Measurements on HoSb (Fm-3m) find a volume of 28.79 Å³/atom (diffraction). Calculations on HoSb (space group Fm-3m, #225) with r2SCAN meta-GGA yield a mean atomic volume of 29.8 Å^3/atom.
With GFN1-xTB (tight binding), we obtain for In2Ga3As5 (space group R3m) a mean atomic volume of 24.8 Å^3/atom.
Calculations on BGaP2 (space group P3m1, #156) with DFT (PBEsol) yield a mean atomic volume of 15.6 Å^3/atom.
Measurements on unstrained BaO3Ti (Pm-3m) find a volume of 13.61 Å³/atom (diffraction). With rigid-ion Morse (force field), we obtain for cubic BaO3Ti (space group Pm-3m, #221) (uniaxial strain ∥ [110]: -2.4%) a mean atomic volume of 12.7 Å^3/atom.
As measured, LaMg2 (Fd-3m) has a volume of 28.27 Å³/atom (diffraction). With rSCAN, we obtain for C15 LaMg2 a mean atomic volume of 28.2 Å^3/atom.
Calculations on ordered Sn0.5Si0.5O2 (space group C2, #5) (uniaxial strain ∥ [010]: -0.8%) with DFT-LDA yield a mean atomic volume of 15.7 Å^3/atom.
With MACE-MPA-0 (machine-learned potential), we obtain for ordered InP0.8As0.2 (space group R3m, #160) ((0001)-plane biaxial strain: +3%) a mean atomic volume of 28.3 Å^3/atom.
Calculations on CN2NbTa2 (space group P-6m2, #187) with AM05 yield a mean atomic volume of 10.8 Å^3/atom.
In experiments on unstrained Li2O (Fm-3m), the volume is 8.23 Å³/atom (diffraction). Calculations on Li2O (space group Fm-3m, #225) ((110)-plane biaxial strain: +1.2%) with WC yield a mean atomic volume of 8.5 Å^3/atom.
With rev-vdW-DF2, we obtain for IInSbSc (space group P-6m2, #187) a mean atomic volume of 31.3 Å^3/atom.
With MACE-MPA-0 (machine-learned potential), we obtain for ordered Ge0.5Si2.5N4 (space group I-4, #82) a mean atomic volume of 10.1 Å^3/atom.
As measured, unstrained O3PbTi (P4mm) has a volume of 12.68 Å³/atom (298 K, diffraction). With DFT (PBEsol), we obtain for macedonite (O3PbTi) (uniaxial strain ∥ [110]: +3%) a mean atomic volume of 12.5 Å^3/atom.
Calculations on GeLi2PbS4 (space group I-4, #82) ((001)-plane biaxial strain: -2%) with SevenNet-0 (machine-learned potential) yield a mean atomic volume of 24.2 Å^3/atom.
Calculations on LiAlSe2 (space group R-3m) with PBE+D3(BJ) yield a mean atomic volume of 18.0 Å^3/atom.
With DFT (PBEsol), we obtain for AlHf4N3 (space group P6_3/mmc, #194) a mean atomic volume of 13.3 Å^3/atom.
Experiment gives O2Ti (P42/mnm) at ambient pressure a volume of 10.41 Å³/atom (diffraction). With Buckingham (force field), we obtain for O2Ti (space group P4_2/nmc, #137) (pressurized to 7.5 GPa) a mean atomic volume of 9.2 Å^3/atom.